With r²SCAN, we obtain for CdAu5 in F-43m a calculated density of 15.80 g/cc, a mean nearest-neighbour distance of 2.888 Å, an a-axis length of 7.726 Å and an average of the 16 shortest interatomic distances from the Cd site of 3.239 Å.
With PBEsol, we obtain for geikielite (MgTiO3) (at 2.5 GPa) an incompressibility of 185 GPa. As measured, MgTiO3 (R-3) has a bulk modulus of 161 GPa (single crystal, high-pressure single-crystal X-ray diffraction).
With Stillinger-Weber (force field), we obtain for cubic CdTe (-2.4% biaxial strain in the (001) plane) an elastic strain energy of 8.013 meV per atom and an average in-plane stress (σ_xx + σ_yy)/2 (tensile > 0) of -1.607 GPa.
With GW (G₀W₀@PBEsol), we obtain for zinc-blende InP in F-43m (+0.75% biaxial strain in the (111) plane) a computed band-gap energy of 1.04 eV. In experiments on unstrained InP (sphalerite, F-43m), the band gap is 1.35 eV (at Γ).
With PBEsol, we obtain for BaB6 in Pm-3m a G_H of 134.7 GPa, a Young's modulus E in the Hill approximation of 312.1 GPa, an elastic stiffness coefficient c11 of 400.7 GPa, an elastic stiffness coefficient c12 of 27.92 GPa, an elastic stiffness coefficient c44 of 108.2 GPa and a ν (Hill average) of 0.158. In experiments on it, the Young's modulus is 385 GPa (CaB6 type).
With r²SCAN, we obtain for RuNiSi4 in P4/mmm a mean density of states in a window of roughly ±0.2 eV centred on E_F of 0.345 states/eV per atom, a G_H of 52.45 GPa, a Young's modulus E in the Hill approximation of 142.7 GPa, an elastic stiffness coefficient c11 of 226.0 GPa, an elastic stiffness coefficient c12 of 117.0 GPa and an elastic stiffness coefficient c13 of 156.3 GPa.
Calculations on LiAu3 in Pm-3m with LDA yield a mean density of states in a window of roughly ±0.2 eV centred on E_F of 0.296 states/eV per atom and a Fermi velocity averaged over the Fermi surface of 7.298 10⁵ m/s.
Calculations on Mg2Si in Fm-3m with PBEsol yield a G_H of 46.90 GPa, a Young's modulus E in the Hill approximation of 110.1 GPa, an elastic stiffness coefficient c11 of 119.5 GPa, an elastic stiffness coefficient c12 of 24.75 GPa, an elastic stiffness coefficient c44 of 46.56 GPa and a ν (Hill average) of 0.174. Measurements on Mg2Si (Fm-3m) find a shear modulus of 47.6 GPa (single crystal, isotropic average of measured single-crystal elastic constants), a Young's modulus of 110 GPa (resonant ultrasound), a C11 of 121 GPa (300 K), a C12 of 22 GPa, a C44 of 46.4 GPa and a Poisson's ratio of 0.18.
With PBEsol, we obtain for KNa2CuO2 in I4mm a computed minimum direct band gap of 1.875 eV.
With GFN1-xTB (tight binding), we obtain for BN in P-6m2 (-2% biaxial strain in the (0001) plane) a mean atomic volume of 8.9 Å³ per atom. When unstrained BN (F-43m) is measured, the volume is 5.91 Å³/atom (diffraction).
Calculations on TaRuCo2 in P4/mmm with optB88-vdW yield a computed band-gap energy of 0.00 eV.
With PET-OMAD-S (machine-learned potential), we obtain for half-Heusler MgPtSb a speed of sound (longitudinal, polycrystalline) of 3.928 km/s, a v_t (polycrystal) of 1.945 km/s and an elastic-constant Debye temperature T_D of 237.2 K.
With PBEsol, we obtain for hcp Hf in P63/mmc (at 4.5 GPa) an elastic-constant Debye temperature T_D of 243.7 K. As measured, Hf (P63/mmc) at ambient pressure has a Debye temperature of 261 K (calorimetric, low-temperature limit).
With PBEsol, we obtain for TiGe3 in I4/mmm (on the lattice of TiGa3) a mean density of states in a window of roughly ±0.2 eV centred on E_F of 0.562 states/eV per atom, a Fermi velocity averaged over the Fermi surface of 4.614 10⁵ m/s, an unscreened plasma energy averaged over polarisation directions of 5.806 eV, an intraband plasma frequency ω_p (E ∥ ab) of 6.131 eV, an intraband plasma energy for polarisation parallel to the c axis of 5.093 eV and a mean ρ_0 × λ over crystal directions of 9.256 10⁻¹⁶ Ω m².
Calculations on fluorite-type SrCl2 in Fm-3m (+0.5% biaxial strain in the (110) plane) with PBE0@PBE yield a computed minimum direct band gap of 7.617 eV. As measured, unstrained SrCl2 (Fm-3m) has a band gap of 7.5 eV.
Calculations on hexagonal Ag2O in P-3m1 with PET-OMAD-S (machine-learned potential) yield an incompressibility of 123 GPa.